Simulation summary

Q: What does PBE give for orthorhombic tridymite (silicon dioxide) [No. 20] (ε_[010] = +1%, uniaxial)?
A: The cell volume per atom is 15.8 A^3/atom.
As measured, unstrained SiO2 (C2221) has a volume of 15.08 Å³/atom (diffraction).

Task: estimate the PET-OMat-S (machine-learned potential) result for Pt6Ge2Si [P-6].
Answer: heat of formation -0.44 eV/atom

Task: estimate the HSE06@PBE result for ZrGeO4 [P2/c].
Answer: computed electronic band gap 5.21 eV

Q: What does LDA give for EuZnSiSe4 [No. 40] ((010) plane strained biaxially by -0.5%)?
A: The d_max from Si to its first coordination shell is 2.313 Å and the εzz (z normal to the (010) plane) is 0.281 %.

Task: estimate the PBE result for ZnLa2P2Te [No. 187].
Answer: lowest optical phonon frequency at Γ (imaginary shown as negative) 36.07 cm^-1 and average electronic part of the relative permittivity 8.229

Q: What does PBE give for the potassium iron phosphide KFe2P2 [No. 139] (remark: doubtful)?
A: The electronic DOS in a window of about ±0.2 eV centered on the Fermi energy is 0.724 states/eV per atom.

Q: What does GFN1-xTB (tight binding) give for ordered MoS0.5Se1.5 [No. 156] (remark: doubtful: it relaxed to a cell whose proportions differ from the given one's by over 8%)?
A: The computed lowest direct bandgap is 0.919 eV.

Task: estimate the PBE result for vacancy-ordered double perovskite rubidium hexachlorotellurate(IV) ((001) plane strained biaxially by -1.2%) (remark: without LO-TO splitting).
Answer: top zone-centre optical mode 277 cm^-1
Experimentally, unstrained Rb2TeCl6 (Fm-3m) has a highest zone-centre phonon of 300 cm⁻¹ (powder, Raman).

Q: What does PBEsol give for SiC (carborundum) [No. 119]?
A: The heat of formation is 0.39 eV/atom.
Experiment gives SiC (cubic, beta, F-43m) a formation enthalpy of -65.3 kJ/mol (298.15 K).

Task: estimate the r2SCAN result for Ni3S2 (nickel subsulphide) [No. 155].
Answer: computed electronic band gap 0.00 eV
When Ni3S2 (R32) is measured, the band gap is 0 eV (a metal, no gap).

Q: What does PET-MAD-S 1.6 (machine-learned potential) give for the copper zinc sulfide CuZnS2 [No. 156]?
A: The K0 is 78 GPa.

Q: What does PET-OMAD-S+D3(BJ) (machine-learned potential) give for Sb2As2Se3Te3 [No. 6] (ε_[100] = +1.2%, uniaxial)?
A: The cell volume per atom is 25.6 A^3/atom.

Task: estimate the r2SCAN result for NbTiCN [No. 156].
Answer: cell volume per atom 11.0 A^3/atom

Task: estimate the MACE-MPA-0 (machine-learned potential) result for the Pd-Ag-Cu-Sn compound Pd3AgCu2Sn2 [No. 6] ((001) plane strained biaxially by +0.8%).
Answer: energy relative to the unstrained structure 0.840 meV atom⁻¹ and average of the two in-plane principal stresses (tension taken as positive) 1.036 GPa

Q: What does GW (G₀W₀@PBEsol) give for the tin hafnium oxide SnHfO4 [No. 65]?
A: The computed electronic band gap is 3.73 eV.

Task: estimate the PBE result for Co2B [I4/mcm].
Answer: electronic DOS in a window of about ±0.2 eV centered on the Fermi energy 0.907 states/eV per atom, electron spin polarization in an energy window around EF -50.09 % and largest local spin magnetic moment μ_spin 1.222 μ_B
Experimentally, it has an ordered moment of 0.8 μB (tetragonal CuAl2-type, for Co).

Task: estimate the PBEsol result for the Ni-Ag-Sn compound Ni2AgSn2 [No. 156].
Answer: heat of formation -0.20 eV/atom

Q: What does WC give for wurtzite cadmium(II) telluride [No. 186] ((0001) plane strained biaxially by +0.8%) (remark: without LO-TO splitting)?
A: The top zone-centre optical mode is 150 cm^-1.
In experiments on unstrained CdTe (F-43m), the highest zone-centre phonon is 141 cm⁻¹ (Raman scattering).

Q: What does SCAN give for the iridium platinum nickel silicide IrPt3Ni4Si8 [No. 6] (+1.6% axial strain along [100] at fixed cross-section)?
A: The electronic DOS in a window of about ±0.4 eV centered on the Fermi energy is 0.263 states/eV per atom.

Q: What does PBEsol give for ordered InP0.6As0.4 [No. 160] ((0001) plane strained biaxially by -2.4%)?
A: The energy relative to the unstrained structure is 12.83 meV atom⁻¹ and the average of the two in-plane principal stresses (tension taken as positive) is -3.312 GPa.

Q: What does MACE-MPA-0 (machine-learned potential) give for MgZnSiO4 [No. 74] (ε_[010] = -1.2%, uniaxial)?
A: The cell volume per atom is 9.9 A^3/atom.

Q: What does PBE give for tetragonal barium acetylide [No. 139]?
A: The cell volume per atom is 23.3 A^3/atom.

Task: estimate the PBE result for ordered Ge0.375Si0.625 [No. 8] ((100) plane strained biaxially by +3%) (remark: doubtful: the gap is so narrow that the bands may be crossed or inverted).
Answer: computed electronic band gap 0.11 eV

Task: estimate the PBE result for an atomically thin sheet of MoSe2 (molybdenum(IV) selenide) (uniaxial strain of +2% in the sheet plane, transverse to the shortest primitive vector).
Answer: energy relative to the unstrained structure 3.908 meV atom⁻¹ and uniaxial stress (tension positive) 1.918 N/m